Simulation summary

r2SCAN run on Sr5Nb4O15 in P-3c1, no. 165 finished: calculated energy band gap = 3.42 eV [expt.: band gap 4.04 eV (powder, diffuse reflectance onset)]
r2SCANh run on pyrite-type MnS2 finished: aggregate shear modulus = 38.8 GPa, Young's modulus (isotropic average) = 98.0 GPa, isotropic Poisson's ratio = 0.261, elastic stiffness c11 = 123 GPa, elastic stiffness c12 = 41.0 GPa, elastic stiffness c13 = 41.0 GPa
PBE run on Li2In2GeSe6 in Cc, no. 9 finished: cell length a = 12.982 angstrom, cell length b = 7.619 angstrom, lattice constant c = 12.896 angstrom, angle between the a and c axes = 109.89 deg [expt.: a = 12.723, b = 7.453, c = 12.67 Å (single crystal, 296 K, single-crystal diffraction, on the paper's own axes)]
HSEsol run on pyrochlore Sn2Ta2O7 finished: ΔEf = -2.27 eV atom⁻¹
PBE+U run on Sr2Co2O5 in Ima2 finished: volume = 13.6 Å3/atom [expt.: volume 13.36 Å³/atom (diffraction)]
revPBE run on rock-salt PbS finished: calculated energy band gap = 0.65 eV [expt.: band gap 0.42 eV (NaCl type, 300 K, direct)]
r2SCAN+rVV10 run on K3Cu3Th2S7 in Cmcm finished: atomisation energy per atom = 4.83 eV atom⁻¹
HSEsol run on hcp Y in P63/mmc finished: Debye characteristic temperature = 269 K [expt.: Debye temperature 256 K (calorimetric)]
AM05 run on CsDyZnTe3 in Cmcm, no. 63 finished: volume = 36.2 Å3/atom [expt.: volume 35.46 Å³/atom (153 K, diffraction)]
PBE+D3 run on columbite-type NiNb2O6 (remark: D3 may have made this false; in its own antiferromagnetic order) finished: net spin moment = 0.00 Bohr magnetons per atom
revPBE+D3 run on chalcopyrite CuFeS2 (remark: D3 may have made this false) finished: volume = 16.8 Å3/atom [expt.: volume 18.22 Å³/atom (diffraction)]
rVV10 run on Na2In2SiS6 in Cc, no. 9 finished: ΔEf = -0.88 eV atom⁻¹